Computed values

CaO$_{6}$SiV$_{2}$ (No. 5); DFT-r2SCAN; highest spin moment of any atom: 1.990 μB
F$_{16}$Mg$_{3}$MnSr$_{4}$ (No. 8); DFT-r2SCAN; highest spin moment of any atom: 4.610 μB
Ca6Y2Co4O15 (C2); DFT-r2SCAN; highest spin moment of any atom: 2.950 μB
lacunar spinel AlMo$_{4}$S$_{8}$ (No. 216), at p = 4.5 GPa; DFT-PBEsol (remark: doubtful: the smearing may have much effect on the result); highest spin moment of any atom: 0.001 μB
Fe$_{6}$Se$_{5}$Te (No. 146), at p = 2 GPa; DFT (LDA); highest spin moment of any atom: 2.846 μB
sodium ferrite (No. 166), ferromagnetic order; rSCAN; highest spin moment of any atom: 4.118 μB; vs experiment: NaFeO2 (β, Pna21): ordered moment 4.2 μB (for Fe, 290 K)
InMn$_{3}$Na$_{2}$O$_{8}$ (No. 166); DFT-r2SCAN; highest spin moment of any atom: 3.340 μB
CeZn$_{5}$ (No. 191); revPBE; highest spin moment of any atom: 0.669 μB
Cs$_{2}$Ge$_{2}$Mn$_{2}$O$_{7}$ (No. 162); PBE+U; highest spin moment of any atom: 4.630 μB
cobalt fluoride (No. 136), -3.6% (001) biaxial strain, out-of-plane dimension fixed; DFT-r2SCAN; highest spin moment of any atom: 2.726 μB; energy difference ΔE with respect to the unstrained lattice: 27.22 meV atom⁻¹; mean in-plane stress σ$_{∥}$ (positive = tensile): -10.60 GPa; vs experiment: unstrained CoF2 (rutile, P42/mnm): ordered moment 2.57 μB (powder, for Co, neutron diffraction)
NiSb2O6 (P-31m), on the lattice of NiAs2O6; WC; highest spin moment of any atom: 1.552 μB; vs experiment: unstrained NiSb2O6 (P42/mnm): ordered moment 1.6 μB (for Ni, 1.5 K, neutron powder diffraction)
MnS$_{2}$Zn (No. 8), +2% (010) biaxial strain, out-of-plane dimension fixed; DFT-r2SCAN; highest spin moment of any atom: 4.170 μB
LaBi2FeO6 (R3), at 20 GPa; DFT-HSE06; highest spin moment of any atom: 4.148 μB
Bi$_{3}$Co$_{2}$O$_{7}$ (No. 36); PBE+U; highest spin moment of any atom: 2.480 μB
chromium nitride (No. 139); MS2; highest spin moment of any atom: 2.552 μB; vs experiment: CrN (phase not stated): ordered moment 2.36 μB (for Cr, 4.2 K, low-temperature distorted phase, neutron diffraction)
cobalt rhodite (No. 227), biaxially strained by -2% in the (001) plane; DFT-r2SCAN; highest spin moment of any atom: 2.546 μB; mean in-plane stress σ$_{∥}$ (positive = tensile): -5.158 GPa; vs experiment: unstrained CoRh2O4 (cubic spinel, Fd-3m): ordered moment 3.11 μB (for Co, 4 K, neutron powder diffraction)
BaMnSb$_{2}$ (No. 139); WC; highest spin moment of any atom: 3.823 μB; vs experiment: ordered moment 3.95 μB (for Mn, at 4 K, by neutron diffraction, on a single crystal)
tricobalt tetroxide (No. 227); mBJ; highest spin moment of any atom: 3.076 μB; vs experiment: ordered moment 3.25 μB (for Co, 4.2 K, Co2+ site)
Cs2MnV4O13 (I4mm); DFT-r2SCAN; highest spin moment of any atom: 2.450 μB
KMn$_{2}$O$_{3}$Rb (No. 166), at p = 3 GPa; DFT-HSE06; highest spin moment of any atom: 3.563 μB
Bi$_{2}$MnTe$_{4}$ (No. 166), [11$\bar{2}$0] axis strained uniaxially by -1.5%; DFT (LDA); highest spin moment of any atom: 4.172 μB; energy difference ΔE with respect to the unstrained lattice: 1.214 meV atom⁻¹; uniaxial stress σ (positive in tension): -0.876 GPa; vs experiment: unstrained Bi2MnTe4 (R-3m): ordered moment 4.04 μB (for Mn, 10 K, neutron powder diffraction)
Cr$_{3}$CuLuO$_{8}$ (No. 156); DFT-r2SCAN; highest spin moment of any atom: 2.510 μB
FeO$_{3}$Sb (No. 161), biaxially strained by -0.5% in the (0001) plane; revTPSS; highest spin moment of any atom: 3.750 μB
MnSnO3 (R3c); DFT-PBEsol; highest spin moment of any atom: 4.236 μB